At the r2SCAN+rVV10 level, Nd2Pd3Sb4 (P4/nmm) (remark: 4f moments left out) shows a magnetic moment of 0.00 μB/atom. According to r2SCAN, the Zr-Mo-Ga compound ZrMoGa₃ (I4/m) (spin polarisation off) has a volume of 16.6 Å³/atom. At the r2SCAN+U level, the lanthanum copper oxide La₄Cu₄O₉ (Pm) shows a largest atomic moment of 0.61 μB, a magnetisation of 0.00 T and a lead of parallel spins over the best other order of -29 meV per magnetic atom. At the r2SCAN+rVV10 level, the nickel cobalt molybdenum sulfide NiCoMoS₄ (I4̄2d) shows a magnetic moment of 0.16 μB/atom. At the r2SCAN level, the (111) surface of Mn-Fe compound MnFe (Pmmn) shows a surface energy of 2.16 J/m2. According to r2SCAN, the manganese iron sulfide Mn₅Fe₂S₈ (I4/mmm) has a shear modulus of 40 GPa and a Young's modulus of 103 GPa. At the r2SCAN+rVV10 level, GaTiAsO₆ (P2₁/c) shows a calculated least direct gap of 1.78 eV. According to r2SCAN, AlBO₃ (C2/c) has a formation energy of -2.91 eV/atom. Measurements on Ca2CuO3 (Immm) find an ordered moment of 0.09 μB (quasi one-dimensional corner-sharing Cu-O chain structure, single crystal, for Cu, zero-field muon spin relaxation). At the r2SCAN+U level, Ca2CuO3 (Immm) shows a largest atomic moment of 0.55 μB, a magnetisation of 0.00 T and a lead of parallel spins over the best other order of -177 meV per magnetic atom. At the HSE06 level, Cs₂Ag₄CdFe₆F₂₆ (Cm) shows a calculated band gap of 2.19 eV. At the r2SCAN level, the (10-11) surface of WFe2 (P63/mmc) shows a work function of 4.33 eV. At the r2SCAN level, the Ni-Zn-Al compound NiZn₂Al (P4mm) shows a calculated band gap of 0.00 eV. At the r2SCAN level, Mn4AlSnGe (C2/m) shows a density of 6.31 g/cm³, an energy above competing phases of 90 meV/atom, a cohesive energy of 3.47 eV/atom and a states at Fermi level of 0.39 per eV per atom. According to r2SCAN+rVV10, the lanthanum arsenide La₇As₈ (P1̄) has a magnetic moment of 0.00 μB/atom. At the r2SCAN level, the scandium titanium nitride Sc₃Ti₅N₈ (R3̄m) shows a logarithmic mean energy of the phonons that couple in r2SCAN of 34.1 meV, a London penetration depth without defects in r2SCAN of 47 nm, a coherence length without defects in r2SCAN of 134 nm, a spread of the superconducting gap over the Fermi surface in r2SCAN of 61 % and a product of λ and the phonons' mean square energy in r2SCAN of 1037 meV². According to r2SCAN, the tantalum niobium beryllium boride TaNb₃Be₄B₄ (P6̄m2) has a formation energy of -0.72 eV/atom. At the r2SCAN level, the nickel molybdenum nitride Ni₃Mo₂N₄ (Pc) shows a volume of 10.9 Å³/atom. According to r2SCAN+rVV10, the (111) surface of cubic BaCl2 (Fm-3m) has an ionization potential of 7.47 eV. According to r2SCAN, the lithium oxide Li₄O (P3̄m1) has a volume of 13.5 Å³/atom. At the r2SCAN+rVV10 level, ZnAl₂GeSe₆ (Pna2₁) shows a formation energy of -0.75 eV/atom. At the r2SCAN level, the Hf-Ni compound HfNi₃ (Pm3̄m) (spin polarisation off) shows a density of 11.67 g/cm³, a cohesive energy of 5.55 eV/atom and a states at Fermi level of 0.147 per eV per atom. At the r2SCAN level, the yttrium molybdenum nitride YMo₄N₅ (P4/mmm) shows a volume of 11.8 Å³/atom. According to r2SCAN, the Hf-V-Mn-Al compound Hf₃V₆MnAl₂ (P3m1) has a formation energy of -0.10 eV/atom. At the r2SCAN level, the manganese indium silicide MnInSi (P2₁) shows a formation energy of -0.19 eV/atom. At the r2SCAN+rVV10 level, the titanium cobalt zinc antimonide TiCoZnSb₂ (Cm) shows a formation energy of -0.35 eV/atom. At the r2SCAN level, the strontium carbide SrC₂ (P1̄) shows a calculated least direct gap of 0.64 eV. According to r2SCAN+rVV10, the scandium cobalt nickel arsenide ScCoNi₃As₄ (P2₁/c) has a magnetic moment of 0.00 μB/atom. According to r2SCAN, Mn2PtAl (Pmmn) has a formation energy of -0.65 eV/atom. According to HSE06, Cu₂MgGeTe₄ (I4̄2m) has a calculated band gap of 0.88 eV. At the r2SCAN level, the Sr-Y-Pd-Bi compound SrYPd₂Bi₃ (Pmm2) shows a density of 8.83 g/cm³, an energy above competing phases of 30 meV/atom, a cohesive energy of 3.80 eV/atom and a states at Fermi level of 0.39 per eV per atom. According to r2SCAN+rVV10, the titanium nickel phosphide Ti₂Ni₄P₃ (P6̄2m) has a volume of 12.0 Å³/atom. Experimentally, P4S5 (α, P21) has a density of 2.17 g/cm³. According to r2SCAN+rVV10, P4S5 (P212121) has a density of 1.97 g/cm³, an energy above competing phases of 58 meV/atom and a cohesive energy of 3.43 eV/atom.